When hexagonal CSi$_{2}$Ti$_{6}$ [P-62m, #189] is calculated with PET-OMat-S (machine-learned potential), the volume is 14.3 Å^3/atom. We ran DFT-LDA on orthorhombic GeSc$_{2}$SeTe$_{3}$ [Imm2, #44] and found that its volume is 25.7 Å^3/atom. When monoclinic ordered Cd$_{0.2}$Mg$_{0.2}$Zn$_{0.6}$O [Cm, #8] is calculated with SevenNet-0 (machine-learned potential), the volume is 13.2 Å^3/atom. When monoclinic As$_{2}$LiSn$_{2}$ [C2/m, #12] is calculated with r2SCAN meta-GGA, the volume is 23.8 Å^3/atom. When cubic ordered Ba$_{0.25}$Sr$_{0.75}$SnO$_{3}$ [Im-3m, #229] is calculated with rigid-ion Morse (force field), the volume is 13.6 Å^3/atom. We ran DFT (PBEsol) on GaZrP2F [Amm2] and found that its volume is 18.9 Å^3/atom. We ran DFT-LDA on CuI [P3m1] and found that its volume is 24.5 Å^3/atom. Measurements on CuI (F-43m) find a volume of 27.74 Å³/atom (diffraction). We ran DFT (PBE) on orthorhombic TiSi (titanium monosilicide) [Cmmm, #65] and found that its volume is 14.6 Å^3/atom. When cubic AuLa [Pm-3m, #221] is calculated with PET-MAD-S 1.6 (machine-learned potential), the volume is 26.5 Å^3/atom. We ran MACE-MPA-0 (machine-learned potential) on monoclinic B$_{8}$Fe$_{4}$NiPd$_{3}$ [Cm, #8] and found that its volume is 8.9 Å^3/atom. When h-gallium monotelluride is calculated with PBE+D3(BJ), the volume is 29.9 Å^3/atom. Measurements on GaTe (C2/m) find a volume of 29.94 Å³/atom (diffraction). When rhombohedral BiSbTe$_{3}$ [R3m, #160] is calculated with SevenNet-0+D3(BJ) (machine-learned potential), the volume is 32.4 Å^3/atom. When cubic CdO (cadmium monoxide) [Fm-3m, #225] is calculated with DFT (PBE), the volume is 13.6 Å^3/atom. Measurements on CdO (Fm-3m) find a volume of 12.94 Å³/atom (diffraction). When monoclinic AlGa$_{2}$P$_{3}$ [Cc, #9] is calculated with MACE-MPA-0 (machine-learned potential), the volume is 21.0 Å^3/atom. We ran SevenNet-l3i5 (machine-learned potential) on orthorhombic ordered SrAl$_{0.5}$Ga$_{0.5}$Ge [Pmm2, #25] and found that its volume is 25.7 Å^3/atom. We ran PET-OMat-S (machine-learned potential) on cubic SnC (tin monocarbide) [Fm-3m, #225] and found that its volume is 13.7 Å^3/atom. We ran AM05 on CrB-type BaPb and found that its volume is 40.6 Å^3/atom. When tetragonal ordered MgS$_{0.5}$Se$_{0.5}$ [P-4m2, #115] is calculated with PBE+D3(BJ), the volume is 24.6 Å^3/atom. We ran r2SCAN meta-GGA on tetragonal AuNiSn [I4/mmm, #139] and found that its volume is 17.3 Å^3/atom. We ran DFT-LDA on Ge4S2TeSe [Cm] and found that its volume is 21.7 Å^3/atom. We ran DFT (PBE) on CaMgH4 [P21/m] and found that its volume is 10.7 Å^3/atom. We ran GFN1-xTB (tight binding) on GaAlP2 [P3m1] and found that its volume is 21.9 Å^3/atom. When trigonal Ca$_{2}$CdCuMg$_{2}$S$_{6}$ [P31m, #157] is calculated with DFT (PBE), the volume is 22.1 Å^3/atom. We ran revPBE on AlN [F-43m] and found that its volume is 10.9 Å^3/atom. In experiments on AlN (P63mc), the volume is 10.43 Å³/atom (diffraction). We ran DFT (PBE) on ilmenite-type LiNbO3 [R-3] and found that its volume is 11.4 Å^3/atom. As measured, it has a volume of 11.26 Å³/atom (diffraction). When hexagonal ZrN (zirconium(III) nitride) [P6$_{3}$/mmc, #194] is calculated with DFT (PBEsol), the volume is 12.3 Å^3/atom. As measured, ZrN (Fm-3m) has a volume of 11.99 Å³/atom (diffraction). When monoclinic ordered In$_{0.5}$Ga$_{0.5}$P$_{0.5}$As$_{0.5}$ [Cm, #8] is calculated with r2SCAN meta-GGA, the volume is 24.2 Å^3/atom. We ran DFT (PBE) on Y2ScAlO6 [R3] and found that its volume is 11.8 Å^3/atom. We ran DFT (PBEsol) on tetragonal O$_{4}$TiV [I-4m2, #119] and found that its volume is 11.0 Å^3/atom. We ran SevenNet-0 (machine-learned potential) on triclinic O$_{8}$W$_{3}$Zr [P1, #1] (remark: doubtful: it relaxed to a cell whose proportions differ from the given one's by over 8%) and found that its volume is 11.9 Å^3/atom. We ran SevenNet-l3i5 (machine-learned potential) on orthorhombic Al$_{4}$TaTi [Amm2, #38] and found that its volume is 16.1 Å^3/atom. When alpha-CsCl [Pm-3m] is calculated with DFT (PBEsol), the volume is 33.7 Å^3/atom. Experimentally, it has a volume of 34.84 Å³/atom (diffraction).